Computed values

rigid-ion Morse (force field) predicts that alpha-cristobalite SiO2 has an atomic volume of 13 Å^3/atom. Experiment gives it a volume of 14.27 Å³/atom (296 K, diffraction). r2SCAN gives a (010)-oriented surface of Sr2PdO3 (Immm, orthorhombic) (6.0 Å thick film) a surface formation energy of 1.3 J/m^2.